Simulation summary

At the DFT-PBE level, TiSiC<sub>2</sub> (#186) shows a m<sub>e</sub>* of 0.39 m0. At the DFT-r2SCAN level, SrAu<sub>2</sub>O<sub>4</sub> (#88) (remark: doubtful) shows a hole eff. mass (directional harmonic avg.) of 3.322 m0. At the PET-OMat-S (machine-learned potential) level, GeHfCSn (P3m1) shows a cell volume per atom of 21.0 Å³ per atom. At the MEAM (force field) level, Fe<sub>9</sub>Co<sub>5</sub>Ni<sub>2</sub> (#123) shows an arithmetic mean of the Voigt and Reuss shear moduli of 67.05 GPa, a Young's modulus (Voigt–Reuss–Hill average) of 181.2 GPa, a single-crystal elastic constant C11 of 230.4 GPa, a single-crystal elastic constant C12 of 188.6 GPa, a single-crystal elastic constant C13 of 191.0 GPa and a single-crystal elastic constant C33 of 228.9 GPa. At the GFN1-xTB (tight binding) level, ordered WS<sub>1.5</sub>Se<sub>0.5</sub> (#164) (+2.4% biaxial strain in the (0001) plane) (remark: without LO-TO splitting) shows a highest optical phonon frequency at Γ of 432 cm⁻¹. According to DFT-PBE, CaAgAs (#189) (-0.8% biaxial strain in the (0001) plane) has a lattice parameter a of 7.198 Å, a c of 4.332 Å, a crystal density of 5.712 g/cm³, an average nearest-neighbor distance of 2.833 Å, a minimum first-shell coordination distance d<sub>min</sub> of Ag of 2.749 Å and a longest Ag bond length in the first coordination shell of 3.382 Å. Experiment gives unstrained CaAgAs (hexagonal ordered-Fe2P type, P-62m) a = 7.213, c = 4.272 Å (300 K, powder XRD). According to LAK, ordered GaP<sub>0.375</sub>As<sub>0.625</sub> (#3) (remark: doubtful) has a m<sub>e</sub>* of 0.19 m0. According to DFT-PBE, ZrTi<sub>2</sub>N<sub>3</sub> (#71) has a N(E<sub>F</sub>) of 0.431 states/eV per atom. At the mBJ level, AgNbWO<sub>6</sub> (#146) shows a calculated smallest direct gap of 2.062 eV. According to PET-OMat-S (machine-learned potential), Fe<sub>3</sub>CoNi<sub>3</sub> (#8) has a cell volume per atom of 11.2 Å³ per atom. According to DFT-PBE, a free-standing 2D crystal of molybdenum disulfide (+3.6% biaxial strain in its plane) has a conduction band minimum below the vacuum level of 4.82 eV. According to WC, SrMg (#221) (at 2 GPa) has a calculated VBM–CBM gap of 0.00 eV.